Computed values

Crystal  Symmetry  Case  Functional  Remark  Result  observed
orthorhombic Fe<sub>4</sub>Ni  Fmmm  -  GGA-PBEsol  -  density of states N(E) averaged over approximately E<sub>F</sub> ± 0.2 eV 1.087 states/eV per atom; spin polarisation near the Fermi level 10.69 %; maximum local spin moment 2.319 μ_B  -
cubic iron  Fm-3m  -  GGA-PBEsol  doubtful  density of states N(E) averaged over approximately E<sub>F</sub> ± 0.2 eV 1.638 states/eV per atom; mean magnitude of the group velocity on the Fermi surface 3.709 10⁵ m/s; Hill shear modulus 193.2 GPa; polycrystalline Young's modulus (Hill) 481.8 GPa; c<sub>11</sub> 470.9 GPa; c<sub>12</sub> 240.4 GPa  Fe (Im-3m): shear modulus 82.2 GPa (averaged from the elastic constants by Kröner's method, at room temperature, by resonant ultrasound spectroscopy, on a single crystal); Fe (α, bcc, Im-3m): Young's modulus 207 GPa (298 K)
tetragonal barium iron niobate  P4/mmm  ε<sub>biax</sub> = -3% in the (110) plane, all other strains zero  r²SCAN+rVV10  not the ground state  density of states N(E) averaged over approximately E<sub>F</sub> ± 0.2 eV 0.141 states/eV per atom; spin polarisation near the Fermi level -39.99 %; maximum local spin moment 3.939 μ_B  -
orthorhombic MgNiZn  Imma  P = 9 GPa  r²SCAN  -  density of states N(E) averaged over approximately E<sub>F</sub> ± 0.2 eV 0.393 states/eV per atom  -
orthorhombic Fe<sub>2</sub>Pt<sub>3</sub>Ni<sub>3</sub>  Cmmm  -  revPBE  -  density of states N(E) averaged over approximately E<sub>F</sub> ± 0.2 eV 0.781 states/eV per atom; spin polarisation near the Fermi level -54.56 %; maximum local spin moment 3.168 μ_B  -
trigonal RhCo<sub>4</sub>Ni  P3m1  uniaxial [1-100] strain of +2.25%, laterally clamped  GGA-PBEsol  -  density of states N(E) averaged over approximately E<sub>F</sub> ± 0.2 eV 1.267 states/eV per atom; spin polarisation near the Fermi level -49.58 %; maximum local spin moment 1.744 μ_B; uniaxial stress (tension positive) 8.609 GPa  -
orthorhombic Y<sub>2</sub>HfNb  Pmm2  -  GGA-PBEsol  -  density of states N(E) averaged over approximately E<sub>F</sub> ± 0.2 eV 1.222 states/eV per atom; mean magnitude of the group velocity on the Fermi surface 2.526 10⁵ m/s  -
orthorhombic ordered W<sub>0.5</sub>Mo<sub>0.5</sub>  Cmmm  -0.8% uniaxial strain parallel to [001]  AM05  -  density of states N(E) averaged over approximately E<sub>F</sub> ± 0.2 eV 0.530 states/eV per atom; mean magnitude of the group velocity on the Fermi surface 7.860 10⁵ m/s; E(ε) − E(0) 1.099 meV per atom; uniaxial stress (tension positive) -2.941 GPa  -
hexagonal Pd<sub>6</sub>Ge<sub>2</sub>Si  P-6  -  r²SCAN  -  density of states N(E) averaged over approximately E<sub>F</sub> ± 0.2 eV 0.208 states/eV per atom  -
orthorhombic TaTiSi<sub>2</sub>  Cmmm  -  WC  doubtful  density of states N(E) averaged over approximately E<sub>F</sub> ± 0.2 eV 0.526 states/eV per atom  -
ZrTiGe2  Amm2  +1.5% uniaxial strain along [100], other dimensions held  GGA-PBE  -  density of states N(E) averaged over approximately E<sub>F</sub> ± 0.2 eV 0.485 states/eV per atom; E(ε) − E(0) 1.836 meV per atom; uniaxial stress (tension positive) 2.678 GPa  -
ZrCl3  P63/mcm  -0.75% uniaxial strain along [1-100]  LDA  doubtful  density of states N(E) averaged over approximately E<sub>F</sub> ± 0.2 eV 0.373 states/eV per atom  -
monoclinic Cu<sub>2</sub>Ni<sub>3</sub>Sn<sub>2</sub>  Cm  +1.2% (100) biaxial strain  GGA-PBE  -  density of states N(E) averaged over approximately E<sub>F</sub> ± 0.2 eV 0.619 states/eV per atom; E(ε) − E(0) 0.885 meV per atom; average in-plane stress (tensile positive) 0.806 GPa  -
ZrWMo2N4  P2/m  -  AM05  -  density of states N(E) averaged over approximately E<sub>F</sub> ± 0.2 eV 0.433 states/eV per atom  -
tetragonal Ba<sub>2</sub>BiTaO<sub>6</sub>  P4/mmm  -  LDA  -  density of states N(E) averaged over approximately E<sub>F</sub> ± 0.2 eV 0.108 states/eV per atom  -
trigonal Ti<sub>2</sub>HfCN<sub>2</sub>  P3m1  ε<sub>biax</sub> = +2.4% in the (0001) plane, all other strains zero  GGA-PBE  -  density of states N(E) averaged over approximately E<sub>F</sub> ± 0.2 eV 0.363 states/eV per atom  -
orthorhombic FeMnPdNi  Pmmm  -  GGA-PBE  -  density of states N(E) averaged over approximately E<sub>F</sub> ± 0.2 eV 1.045 states/eV per atom; mean magnitude of the group velocity on the Fermi surface 3.086 10⁵ m/s; spin polarisation near the Fermi level -56.82 %; maximum local spin moment 3.499 μ_B  -
WS3  Pm-3m  -  GFN1-xTB (tight binding)  -  density of states N(E) averaged over approximately E<sub>F</sub> ± 0.2 eV 0.407 states/eV per atom; mean magnitude of the group velocity on the Fermi surface 2.754 10⁵ m/s  -
monoclinic Mn<sub>3</sub>FeP<sub>4</sub>  Pm  ε<sub>biax</sub> = +1.5% in the (010) plane, all other strains zero  GGA-PBE  -  density of states N(E) averaged over approximately E<sub>F</sub> ± 0.2 eV 0.613 states/eV per atom; spin polarisation near the Fermi level -51.52 %; maximum local spin moment 1.571 μ_B; average in-plane stress (tensile positive) 6.900 GPa  -
FePt2Co  Pmmm  -  GGA-PBE  -  density of states N(E) averaged over approximately E<sub>F</sub> ± 0.2 eV 0.965 states/eV per atom; mean magnitude of the group velocity on the Fermi surface 3.153 10⁵ m/s; spin polarisation near the Fermi level -59.88 %; maximum local spin moment 3.000 μ_B  -
orthorhombic Ag<sub>3</sub>CuAu<sub>2</sub>Sn<sub>2</sub>  Amm2  -  GGA-PBEsol  -  density of states N(E) averaged over approximately E<sub>F</sub> ± 0.2 eV 0.267 states/eV per atom  -
rhombohedral TiNbC<sub>2</sub>  R-3m  shear strain of +1.8% between the [1-100] and [11-20] directions  GGA-PBE  -  density of states N(E) averaged over approximately E<sub>F</sub> ± 0.2 eV 0.320 states/eV per atom; mean magnitude of the group velocity on the Fermi surface 6.045 10⁵ m/s; E(ε) − E(0) 2.213 meV per atom; shearing stress (τ) 3.687 GPa  -
monoclinic PdNi<sub>3</sub>GeSi<sub>3</sub>  Pm  -1% (100) biaxial strain  GGA-PBEsol  -  density of states N(E) averaged over approximately E<sub>F</sub> ± 0.2 eV 0.257 states/eV per atom; E(ε) − E(0) 2.236 meV per atom; average in-plane stress (tensile positive) -2.755 GPa  -
rhombohedral WReS<sub>2</sub>Se<sub>2</sub>  R3m  -  LAK  -  density of states N(E) averaged over approximately E<sub>F</sub> ± 0.2 eV 0.475 states/eV per atom  -